DFT results

Hg₂Hf₅B₈ [P3̄m1] by r2SCAN meta-GGA -> Wulff-shape surface energy Σγ_hkl A_hkl/ΣA_hkl 1.75 J/m², area fraction of the dominant facet family in the Wulff shape 53 %, Wulff shape flatness 2.48, elongation of the equilibrium morphology 1, Wulff crystal sphericity 0.81, energy of formation for a particle 5 nanometres in size -0.672 eV atom⁻¹
Al₃BC₃ [Imm2] by r2SCAN meta-GGA -> magnetic moment 0.0 μB per atom
HfAu [P4/nmm], (001) surface by r2SCAN meta-GGA -> WF 4.7 eV
Ti₈PbGe₁₅O₄₈ [P1] by HSE06 hybrid DFT -> magnetic moment 0.0 μB per atom
PtCo₃ [P2/c] by r2SCAN meta-GGA -> magnetic moment 1.5 μB per atom
Re₇Pa₄Ge₆ [Im3̄m] by r2SCAN meta-GGA -> ρ 14.84 g/cm3, energy relative to competing phases -84 meV per atom, cohesive energy (E_coh) 6.41 eV atom⁻¹, density of states at the Fermi level 0.64 per eV per atom
GdLaO₃ [Pnma] by an estimate of Ce³⁺'s light (r2SCAN+U ΔSCF and a learned potential's force constants, scaled to measurement) -> estimated Ce³⁺ 5d–4f photoluminescence (PL) energy 3.22 eV
CsBa2ReO6 [P21/c] by HSE06 hybrid DFT -> computed Eg^dir 3.39 eV
CuTl2Pb2 [P4bm], (100) surface by r2SCAN meta-GGA -> surface formation energy 0.3 J/m²
MoTe3O12 [P21] by r2SCAN+rVV10 -> formation energy from the elements -1.3 eV atom⁻¹
Ba₃B₂Te₆ [R3̄c], (101̄4) face by r2SCAN meta-GGA -> surface formation energy 0.2 J/m²
V3O4 [Fd-3m] by r2SCAN meta-GGA -> bulk modulus 201 GPa
Al₂Mg₃Si₃O₁₂ garnet by r2SCAN meta-GGA -> volume 9 A^3/atom [expt.: volume 9.40 Å³/atom (298 K, diffraction)]
Fe2Cr4O15 [P1] by r2SCAN+U+rVV10 -> modulus of rigidity (G) 20 GPa, modulus of elasticity in tension 47 GPa
Au₁₁PtTa₃Ti₁₇C₁₆ [P3̄m1] by r2SCAN meta-GGA -> ρ 10.57 g/cm3, energy relative to competing phases 28 meV per atom, cohesive energy (E_coh) 6.36 eV atom⁻¹, density of states at the Fermi level 0.43 per eV per atom
Ti₁₆EuGe₁₅O₄₈ [R3] by r2SCAN+U+rVV10 -> modulus of rigidity (G) 30 GPa, modulus of elasticity in tension 76 GPa
ZnB₆N₆ [Cm] by HSE06 hybrid DFT -> computed Eg^dir 2.43 eV
CsBe4As3 [P4/mmm] by r2SCAN meta-GGA -> electronic contribution to the dielectric constant from r2SCAN 7.80
AlInAs₂ [Pna2₁] by HSE06 hybrid DFT -> computed Eg^dir 1.60 eV, computed band-gap energy (incl. SOC) 1.49 eV, ρ 4.75 g/cm3, energy relative to competing phases 7 meV per atom
ZrThO₄ [C2/c], (1 1 0) face by r2SCAN meta-GGA -> surface formation energy 1.3 J/m²
Hg5Cd12SnSe6S12 [Cm], (131) surface by r2SCAN+rVV10 -> surface formation energy 0.4 J/m²
SnHf₇O₁₆ [P2] by HSE06 hybrid DFT -> computed band gap 5.8 eV
BiSc₄NdSb₄ [I4/m] by r2SCAN meta-GGA (remark: 4f moments left out) -> magnetic moment 0.0 μB per atom
NaMoN2 [P63/mmc] by r2SCAN meta-GGA -> ρ 5.58 g/cm3, energy relative to competing phases 56 meV per atom, cohesive energy (E_coh) 4.55 eV atom⁻¹, density of states at the Fermi level 0.49 per eV per atom
Sr26Zn12HfO40 [Cm] by r2SCAN meta-GGA -> magnetic moment 0.0 μB per atom
YbNi4In [F-43m] by r2SCAN meta-GGA -> formation energy from the elements -0.3 eV atom⁻¹
GeSi₈C₉ [P3m1] by r2SCAN+rVV10 -> computed band gap 2.1 eV
Al₂Zr [Fd3̄m], (3 1 1) face by r2SCAN meta-GGA -> WF 4.1 eV
CsPt2Ge2 [I4/mmm], (001) surface by r2SCAN meta-GGA -> surface formation energy 0.3 J/m²
MnHgTeO₆ [P312] by r2SCAN+U -> modulus of rigidity (G) 37 GPa, modulus of elasticity in tension 100 GPa
Ba5Pt2Ga2O5 [P4/mmm] by r2SCAN meta-GGA -> volume 20 A^3/atom
Os₆Ru₄₅W₄Ca [P3m1] by r2SCAN meta-GGA -> formation energy from the elements 0.0 eV atom⁻¹